Computed values

Li4Si2TeSe4S (Cm) by PBEsol -> V/N 23 Å3/atom
CoNiCu3Al5 (No. 99) by PBEsol+DMFT -> long-time d-shell moment in the paramagnet (maximum over sites) 0.316 μ_B, largest instantaneous d-shell magnetic moment 1.321 μ_B
FeIr4Co3 (No. 12), substitutional Ru impurity at the Ir site, substituted fraction x = 1/16 by r2SCAN (remark: doubtful: the cells may be in different spin or electronic states, so their differences needn't come from the stated change) -> substitution energy E_sub 0.3 eV
Pd2AuCuSn4, (10-10) slab, about 11 Å thick, with antimony in place of the outermost tin by optPBE-vdW -> work function 4.8 eV
fluorite-type AuGa2(111), t_film = 14.0 Å by PBEsol -> surface formation energy 0.8 J/m²
H3SBr (R3m) by r2SCAN+D3(BJ) (remark: doubtful: it relaxed to a cell whose proportions differ from the given one's by over 8%) -> V/N 15 Å3/atom
In2AlN3 (No. 119) by HSE12 -> theoretical lowest direct bandgap 1.934 eV
Cd2HgS2Se (No. 36) by LDA (remark: doubtful: it includes the strain energy of another functional's geometry) -> E_f -0.5 eV per atom
Ga5AlN4P2 (R3), neutral N interstitial, 24-atom cell by GW (G0W0 from r2SCAN) -> theoretical largest gap near E_F 1.291 eV, theoretical ε(lowest unoccupied) − ε(highest occupied) 1.291 eV
Mn2Fe3Ni5 (P2/m), neutral Mn-on-Ni antisite (site 3 of 3), 30-atom cell by SOGGA11 (remark: doubtful: the cells may be in different spin or electronic states, so their differences needn't come from the stated change) -> electronic DOS in a window of about ±0.4 eV centered on the Fermi energy 1.217 states/eV per atom
PtTiNb2S8 (No. 156), neutral Pt-on-S antisite (site 2 of 8), 36-atom cell, μ_i = μ_i(pure element) by MACE-MPA-0 (machine-learned potential) (remark: doubtful: it includes the strain energy of another functional's geometry) -> formation enthalpy 1.6 eV
AgNCO (No. 148), substitutional In impurity at the Ag site, 16.7% In-doped by HSE06 -> theoretical largest gap near E_F 3.736 eV, theoretical ε(lowest unoccupied) − ε(highest occupied) 3.736 eV
WP2 (Cmc21), (100) surface, 7.9 Å film by HSE06 -> work function 4.8 eV
zinc germanium nitride (No. 122) by SOGGA -> one-third of the trace of the high-frequency dielectric tensor 6.133, long-wavelength refractive index n_∞ averaged over polarisation directions 2.477; vs lab value: ZnGeN2 (alloy, P63mc): refractive index 2.35 (film, at 632.8 nm, rutile prism coupling)
CaBi2O6 (No. 162) by TPSS (remark: doubtful: it includes the strain energy of another functional's geometry) -> E_f -1.4 eV per atom
lead tetragermanate (No. 5), neutral O monovacancy (site 2 of 5), 28-atom cell, μ_i = μ_i(pure element) by r2SCAN -> formation enthalpy 3.9 eV